{"compound": "InSbSe2Te", "space_group": "R3m", "method": "PBE+D3(BJ)", "remark": "doubtful: the gap is so narrow that the bands may be inverted", "hole mass (harmonic mean over directions) [m_e]": 0.447}
{"compound": "ordered Zr0.25Ti0.75O2", "space_group": "P1", "system": "(001) biaxial strain, ε = -0.5%", "method": "DFT-PBE", "lattice constant a [Å]": 3.862, "lattice constant b [Å]": 5.649, "lattice constant c [Å]": 7.742, "density [g/cm³]": 4.049, "mean distance to the nearest neighbour [Å]": 1.932, "shortest distance from O to its first shell of neighbours [Å]": 1.887}
{"compound": "ordered Cd0.5Zn0.5O", "space_group": "P3m1", "system": "(0001) biaxial strain, ε = -0.5%", "method": "SevenNet-l3i5 (machine-learned potential)", "volume [Å³/atom]": 14.6}
{"compound": "ZrSn3S6Te2", "space_group": "Cm", "system": "under biaxial strain of +3.6% in the (001) plane, other dimensions fixed", "method": "PET-OMAD-S (machine-learned potential)", "energy relative to the unstrained cell [meV/atom]": 14.09, "mean in-plane stress, positive in tension [GPa]": 2.211}
{"compound": "W2S3Te", "space_group": "P3m1", "method": "GW (G₀W₀@PBE)", "computed band gap [eV]": 0.98}
{"compound": "half-Heusler NiMnSb", "method": "DFT-PBE", "lowest optical phonon at the zone centre (negative if imaginary) [cm⁻¹]": 174.2}
{"compound": "In4Ga3AlN8", "space_group": "Pm", "method": "AM05", "hole mass (harmonic mean over directions) [m_e]": 0.250}
{"compound": "GaScInN3", "space_group": "Imm2", "method": "revTPSS", "remark": "doubtful: it includes the strain energy of another functional's geometry", "energy of formation [eV/atom]": -0.57}
{"compound": "In2GaSe4", "space_group": "P3m1", "method": "r2SCAN+D3(BJ)", "volume [Å³/atom]": 27.2}
{"compound": "Sn7Si5", "space_group": "P3m1", "system": "0.5 GPa", "method": "PET-OMAD-S (machine-learned potential)", "volume [Å³/atom]": 27.7}
{"compound": "Mo4As3P", "space_group": "C2", "method": "DFT (LDA)", "computed band gap [eV]": 0.00}
{"compound": "LaGaPb", "space_group": "P6_3/mmc", "method": "DFT-PBE", "volume [Å³/atom]": 28.5}
{"compound": "lead tungstate (PbWO4)", "space_group": "I4_1/amd", "method": "DFT-r2SCAN", "elastic Debye temperature [K]": 195.9}
{"compound": "LuBiAl2O6", "space_group": "P4/mmm", "method": "MACE-MPA-0 (machine-learned potential)", "remark": "without LO-TO splitting", "top optical phonon [cm-1]": 818}
{"compound": "strontium titanate (SrTiO3)", "space_group": "Amm2", "system": "uniaxial [100] strain of +1.6%", "method": "DFT-PBEsol", "remark": "without LO-TO splitting", "top optical phonon [cm-1]": 540, "experiment": "unstrained SrTiO3 (cubic perovskite, Pm-3m): highest zone-centre phonon 546 cm⁻¹ (earlier experimental reports)"}
{"compound": "SiSbBr", "space_group": "P3m1", "system": "on the lattice of SiSbI", "method": "rev-vdW-DF2", "mean distance to the nearest neighbour [Å]": 2.771, "mean distance from the Br site to its 3 nearest neighbours [Å]": 3.053}
{"compound": "LuTlAsCl", "system": "sheet", "method": "PBE+D3(BJ)", "remark": "doubtful", "electron affinity [eV]": 3.15}
{"compound": "rutile-type silica", "method": "DFT-PBEsol", "volume [Å³/atom]": 7.9, "experiment": "volume 7.77 Å³/atom (diffraction)"}
{"compound": "CsBaSb4", "space_group": "Pm", "system": "(100) biaxial strain, ε = -0.5%", "method": "revPBE+D3(BJ)", "density of states within about 0.2 eV of the Fermi level [states/eV per atom]": 0.281, "energy relative to the unstrained cell [meV/atom]": 0.161, "mean in-plane stress, positive in tension [GPa]": -0.166}
{"compound": "In3Ga2Sb4As", "space_group": "R3m", "method": "DFT (LDA)", "computed band gap [eV]": 0.00}
{"compound": "Ba3CoSb2O9", "space_group": "P6_3/mmc", "method": "DFT-r2SCAN", "largest spin moment on one atom [μB]": 2.700, "experiment": "ordered moment 1.35 μB (6-layer polytype, for Co, 2.3 K, powder neutron diffraction)"}
{"compound": "BaTiV2O8", "space_group": "I-4m2", "method": "DFT-HSE06", "computed band gap [eV]": 2.90}
{"compound": "ZnTiO3", "space_group": "Pm-3m", "method": "DFT-PBE", "volume [Å³/atom]": 11.3}
{"compound": "Tl-2201 (Tl-2201)", "space_group": "I4/mmm", "method": "DFT-PBE", "volume [Å³/atom]": 16.5, "experiment": "Tl2Ba2CuO6 (Cmce): volume 15.87 Å³/atom (diffraction)"}
{"compound": "griceite (lithium fluoride)", "system": "(001) biaxial strain, ε = +1%", "method": "PET-OMAD-S (machine-learned potential)", "volume [Å³/atom]": 8.1, "experiment": "unstrained LiF (Fm-3m): volume 8.17 Å³/atom (diffraction)"}
{"compound": "MoCrSe6", "space_group": "Pm", "system": "at 3 GPa", "method": "rVV10", "longest distance from Cr to its first shell of neighbours [Å]": 2.312, "change in volume [%]": -12.59}
{"compound": "PbSi2N4", "space_group": "P21/m", "method": "HSE06@PBE", "computed smallest direct gap [eV]": 2.276}
{"compound": "CoPtSi4", "space_group": "P4/mmm", "method": "MACE-MPA-0 (machine-learned potential)", "elastic constant C44 [GPa]": 43.31}
{"compound": "Ta2AuCu", "space_group": "Pmmm", "method": "MACE-MPA-0 (machine-learned potential)", "bulk modulus [GPa]": 191}
{"compound": "Mn2PtPd", "space_group": "Pmmm", "system": "+3.6% uniaxial strain along [100]", "method": "DFT-PBEsol", "volume [Å³/atom]": 14.1}
{"compound": "rhombohedral germanium selenide", "space_group": "R3m", "method": "DFT (LDA)", "density [g/cm³]": 5.889, "mean distance to the nearest neighbour [Å]": 2.648, "lattice constant a [Å]": 3.892, "lattice constant c [Å]": 9.779, "mean distance from the Se site to its 3 nearest neighbours [Å]": 2.648, "experiment": "c = 10.01 Å (powder XRD); GeSe (orthorhombic, Pnma): density 5.52 g/cm³"}
{"compound": "SnGeSi2O8", "space_group": "Pmmm", "method": "PBE+D3", "remark": "doubtful: it includes the strain energy of another functional's geometry", "energy relative to the Immm order [meV/atom]": 15.65}